vdW-DF-cx gives Rb4TeSe in P4/mmm a formation energy of -1.2 eV/atom.

DFT-HSE06 gives Y2AuZn in Pm a formation energy of -0.6 eV/atom.

DFT-PBEsol gives Co4MnFe3 in Im-3m a formation energy of 0.0 eV/atom.

DFT-PBEsol predicts that In3As2Sb in I-4m2 has a formation energy of -0.1 eV/atom.

PET-OMat-S (machine-learned potential) predicts that SrCa2LaRh in P4/mmm has a formation energy of -0.3 eV/atom.

PET-OMat-S (machine-learned potential) gives TiMo6Ga in Amm2 a formation energy of -0.1 eV/atom.

rSCAN predicts that Ga4PAsSb2 in P-4m2 has a formation energy of -0.3 eV/atom.

DFT-PBEsol gives In5P2AsSb2 in R3m a formation energy of -0.1 eV/atom.

DFT-HSE06 gives PbGe8Si3 in P3m1 a formation energy of 0.1 eV/atom.

AM05 predicts that TiWPtAl5 in Pmm2 has a formation energy of -0.4 eV/atom.

DFT-r2SCAN gives ZrTi2CuGa2 in I4/mmm a formation energy of -0.4 eV/atom.

DFT (LDA) predicts that Zr2Ti3VC6 in P4/mmm (remark: doubtful: it includes the strain energy of another functional's geometry) has a formation energy of -0.8 eV/atom.

DFT (LDA) predicts that Hf2Pt2ZnHg in C2/m has a formation energy of -0.9 eV/atom.

revTPSS gives Pt4AgTi5 in Pmmm (remark: doubtful: it includes the strain energy of another functional's geometry) a formation energy of -0.7 eV/atom.

vdW-DF2 predicts that YAlAs2 in P3m1 has a formation energy of -0.8 eV/atom.

mBEEF predicts that SrCa3Cl8 in Pm-3m has a formation energy of -2.7 eV/atom.

r2SCAN+SOC gives Cd3Hg3Se5Te in P3m1 (remark: doubtful: it includes the strain energy of another functional's geometry) a formation energy of -0.5 eV/atom.

DFT-HSE06 predicts that Cs2K3NaH4Cl2 in C2 (remark: doubtful: it includes the strain energy of another functional's geometry) has a formation energy of -0.8 eV/atom.

WC predicts that LuRhF6 in R-3 has a formation energy of -2.7 eV/atom.

In experiments on HfSiO4 (I41/amd), the formation enthalpy is -2050 kJ/mol (powder, 298 K, drop solution calorimetry). rMS-RPBEl gives HfSiO4 in P4/nbm a formation energy of -2.9 eV/atom.

r2SCAN+rVV10 gives V3CoIr2 in C2/m a formation energy of -0.4 eV/atom.

DFT-PBEsol predicts that NbWCN in Pmn2_1 has a formation energy of -0.7 eV/atom.

WC gives NaBiSeTe in R3m a formation energy of -0.6 eV/atom.

GAM gives Pb4SSe2Te in P-4m2 a formation energy of -0.3 eV/atom.

DFT (LDA) gives Ti3MoAl4 in C2 (remark: doubtful: it includes the strain energy of another functional's geometry) a formation energy of -0.3 eV/atom.

optB88-vdW gives Ba3SrI4Br4 in Pm (remark: doubtful: it includes the strain energy of another functional's geometry) a formation energy of -2.4 eV/atom.

DFT-PBEsol gives Fr5CuO2S in P4/mmm a formation energy of -0.9 eV/atom.

DFT-r2SCAN gives Ni4HgSb in C2/m a formation energy of 0.1 eV/atom.

DFT-r2SCAN gives Ta2Nb3WC6 in P3m1 a formation energy of -0.6 eV/atom.

DFT-HSE06 gives YTlSTe in R3m a formation energy of -1.4 eV/atom.

RPA@r2SCAN gives NaCaP in F-43m a formation energy of -1.0 eV/atom.

DFT (LDA) gives Sn3PbCl4I4 in P1 a formation energy of -1.0 eV/atom.